crystal  space group  observed  method  atomic volume [Å3/atom]
α-MoO3  Pnma  volume = 12.68 Å³/atom (diffraction)  optB88-vdW  12.8